PET-OMat-S (machine-learned potential) run on Zn3InAlO6 in R3m, -1% biaxial strain in the (0001) plane finished: volume = 12 Å³/atom
DFT (PBEsol) run on cubic Sn3Bi2 in Pn-3m finished: volume = 37 Å³/atom
AM05 run on cubic MgIn in Pm-3m finished: volume = 23 Å³/atom [lab value: MgIn (P4/mmm): volume 23.03 Å³/atom (diffraction)]
PET-OMAD-S (machine-learned potential) run on monoclinic PdPtGeSi in Pm, under an applied pressure of 2.5 GPa finished: volume = 15 Å³/atom
DFT (PBE) run on cubic Ti3AlB in Pm-3m finished: volume = 16 Å³/atom
PW91 run on cubic FeCoAl2 in Fm-3m finished: volume = 12 Å³/atom
DFT (r2SCAN) run on tetragonal RuCoAl2 in P4/mmm, under an applied pressure of 9 GPa finished: volume = 12 Å³/atom
DFT (PBE) run on orthorhombic ordered Ta0.25Nb0.75Sb in Pmm2 finished: volume = 21 Å³/atom
DFT (PBEsol) run on trigonal Ga2InN3 in P3m1 finished: volume = 13 Å³/atom
DFT-LDA run on tetragonal ordered HgSe0.5Te0.5 in P-4m2, -1.5% uniaxial deformation along [001] finished: volume = 31 Å³/atom
DFT (PBEsol) run on orthorhombic VZr2TaSi4 in Pmm2 finished: volume = 16 Å³/atom
DFT-LDA run on monoclinic GaIn2BN4 in Pm finished: volume = 11 Å³/atom
DFT (PBEsol) run on L21 LuCu2In, under an applied pressure of 15 GPa finished: volume = 15 Å³/atom [lab value: LuCu2In (Fm-3m) at ambient pressure: volume 17.24 Å³/atom (diffraction)]
SevenNet-l3i5 (machine-learned potential) run on rhombohedral Hf2Ti2CN3 in R-3m, +4.5% uniaxial deformation along [0001] finished: volume = 11 Å³/atom
DFT (PBEsol) run on wurtzite GaSb in P63mc finished: volume = 29 Å³/atom
DFT (PBEsol) run on NiAg3 in P4/mmm, -1% uniaxial strain along [110] finished: volume = 15 Å³/atom
PET-OMat-S (machine-learned potential) run on Sn3SSeTe in Imm2 finished: volume = 29 Å³/atom
PET-OMat-S+D3(BJ) (machine-learned potential) run on hexagonal ordered W0.25Mo0.75S2 in P-6m2, (0001) biaxial strain, ε = +1% finished: volume = 18 Å³/atom
MACE-MPA-0 (machine-learned potential) run on orthorhombic KScHf2O6 in Pmm2 finished: volume = 14 Å³/atom
MACE-MPA-0+D3(BJ) (machine-learned potential) run on orthorhombic Cs2Sn2Br3I3 in Pmmm, (001) biaxial strain, ε = -1.5% finished: volume = 42 Å³/atom
WC run on zinc-blende ScN in F-43m finished: volume = 14 Å³/atom [lab value: ScN (Fm-3m): volume 10.94 Å³/atom (diffraction)]
DFT-LDA run on rhombohedral Zn2AsF in R3m, under an applied pressure of 2 GPa finished: volume = 15 Å³/atom
DFT (PBEsol) run on cubic AgTe in F-43m finished: volume = 30 Å³/atom [lab value: AgTe (Pnma): volume 25.74 Å³/atom (diffraction)]
DFT (PBE) run on rhombohedral Cu2SeP in R-3m finished: volume = 16 Å³/atom
DFT-LDA run on Fe2SSe in P-6m2 finished: volume = 12 Å³/atom
PBEsol+D3 run on 3C-SiC in F-43m, +0.5% biaxial strain in the (001) plane finished: volume = 10 Å³/atom [lab value: unstrained SiC (F-43m): volume 10.35 Å³/atom (diffraction)]
DFT (PBEsol) run on orthorhombic Na2SiO3 in Cmc21, (010) biaxial strain, ε = +1.2% finished: volume = 13 Å³/atom [lab value: unstrained Na2SiO3 (Cmc21): volume 12.58 Å³/atom (diffraction)]
DFT-LDA run on orthorhombic HfZrSi2O8 in C222 finished: volume = 11 Å³/atom
vdW-DF run on In2PSb in R3m finished: volume = 33 Å³/atom
DFT (PBE) run on monoclinic Zr2N2O in P21/m, (001) biaxial strain, ε = +3% finished: volume = 13 Å³/atom
GFN1-xTB (tight binding) run on Ga3AlP3As in Cm, +2% biaxial strain in the (001) plane finished: volume = 23 Å³/atom
DFT (PBE) run on rhombohedral ScInO3 in R3c finished: volume = 13 Å³/atom